Simulation summary

When intermetallic NaAgIn4Pb [P4/nmm] is calculated with r²SCAN+rVV10, the volume is 25.0 Å³/atom.
We ran r²SCAN+rVV10 on KSnSb (potassium tin antimonide) [R3m] and found that its volume is 36.2 Å³/atom. In experiments on KSnSb (P63mc), the volume is 35.89 Å³/atom (diffraction).
When intermetallic Ba3Au [R-3m] is calculated with r2SCAN, the volume is 55.1 Å³/atom.
We ran r2SCAN on BaRu2B2 [I4/mmm] and found that its volume is 18.1 Å³/atom.
We ran LDA on Pb2TeSe [R-3m] and found that its volume is 29.9 Å³/atom.
We ran r2SCAN on LiRaCl3 [R-3c] and found that its volume is 24.4 Å³/atom.
When intermetallic TaAu2 [Immm] is calculated with r2SCAN, the volume is 17.1 Å³/atom.
We ran PBEsol on distorted rutile molybdenum(IV) oxide and found that its volume is 10.8 Å³/atom. Experiment gives MoO2 (P21/c) a volume of 10.83 Å³/atom (diffraction).
When B1 O3 Sb1 [Pc] is calculated with rev-vdW-DF2, the volume is 14.9 Å³/atom.
We ran r2SCAN on intermetallic SrAu2Al2 [P4/nmm] and found that its volume is 21.2 Å³/atom.
When SrNb2S4 (strontium niobium sulfide) [Imm2] is calculated with r2SCAN, the volume is 21.1 Å³/atom.
When C1 Cu1 Li1 N2 [Pccm] is calculated with r2SCAN, the volume is 12.7 Å³/atom.
We ran r2SCAN on dirubidium telluride [P6_3/mmc] and found that its volume is 42.8 Å³/atom.
When CuCrF4 (copper chromium fluoride) [Cmmm] is calculated with r²SCAN+U, the volume is 12.0 Å³/atom.
When As1 Ge1 Li1 [R3m] is calculated with HSE06+D3, the volume is 18.6 Å³/atom.
When InTiS2 (indium titanium sulfide) [R-3m] is calculated with r2SCAN, the volume is 21.5 Å³/atom.
We ran r²SCAN+rVV10 on zinc carbide [P-6m2] and found that its volume is 11.0 Å³/atom.
We ran r²SCAN+rVV10 on Ga2 Li2 Se3 Te1 [C2] and found that its volume is 24.5 Å³/atom.
When thallium(I) orthosilicate [P4_2/n] is calculated with r2SCAN, the volume is 22.2 Å³/atom.
We ran r²SCAN+rVV10 on intermetallic La5ZrIn2 [P4/mmm] and found that its volume is 30.1 Å³/atom.
We ran r2SCAN on SrAuGe (strontium gold germanide) [P6_3/mmc] and found that its volume is 25.5 Å³/atom.
We ran PBEsol on LiMg2HgCd2 [Pmma] and found that its volume is 19.6 Å³/atom.
We ran r²SCAN+D4 on Hf1 S3 Se3 Ti2 [R3] and found that its volume is 22.1 Å³/atom.
When RbCdZrF7 [Cmcm] is calculated with r2SCAN, the volume is 16.1 Å³/atom.
When NbSb (niobium antimonide) [P6_3/mmc] is calculated with r2SCAN, the volume is 21.2 Å³/atom.
We ran r2SCAN on B2 Cl1 K2 Na1 O10 Si3 [P1] and found that its volume is 13.6 Å³/atom.
When tantalum monohydride [P4/mbm] (non-spin-polarized) is calculated with r2SCAN, the volume is 10.2 Å³/atom.
We ran r2SCAN on Ba2 F1 Ge2 H1 [Amm2] and found that its volume is 24.5 Å³/atom.
We ran r2SCAN on LiOs2Be7Si2 [Cm] and found that its volume is 9.5 Å³/atom.
We ran r2SCAN on Mo1 Nb1 S2 Se1 [P2_1/m] and found that its volume is 18.4 Å³/atom.
When Chevrel-phase TlMo6S8 is calculated with r2SCAN, the volume is 19.6 Å³/atom.
We ran r2SCAN on PdAu2 [Immm] and found that its volume is 16.7 Å³/atom.